DFT results

With HSE06@PBE, we obtain for a (010)-oriented surface of orthorhombic Cl5 K4 Na1 (Immm, no. 71) (9.2 Å slab) a computed lowest direct bandgap of 6.191 eV.
With GGA-PBEsol, we obtain for a (001)-oriented surface of scheelite-type NaReO4 (11.5 Å slab) a computed lowest direct bandgap of 3.445 eV.
Calculations on a (100)-oriented surface of tetragonal Ca2 Sb1 (I4/mmm, no. 139) (4.7 Å slab) with GGA-PBEsol yield a computed lowest direct bandgap of 0.521 eV.
With PBE0@PBE, we obtain for a two-dimensional crystal of beta-GaS (1L) a computed lowest direct bandgap of 4.400 eV. Measurements on bulk GaS (P63/mmc) find a smallest direct gap of 3.05 eV.
With HSE06@PBE, we obtain for thortveitite-type In2Si2O7 a computed lowest direct bandgap of 4.440 eV.
With PBE+D3(BJ), we obtain for a (11-20)-oriented surface of rhombohedral Cd1 S2 Zn1 (R3m, no. 160) (7.9 Å slab) a computed lowest direct bandgap of 2.055 eV.
With PBE+D4, we obtain for a (001)-oriented surface of orthorhombic CsAgCl2 (11.6 Å slab) a computed lowest direct bandgap of 2.714 eV.
Calculations on monoclinic Mg1 O6 Zn5 (C2, no. 5) with GGA-PBEsol yield a computed lowest direct bandgap of 0.999 eV.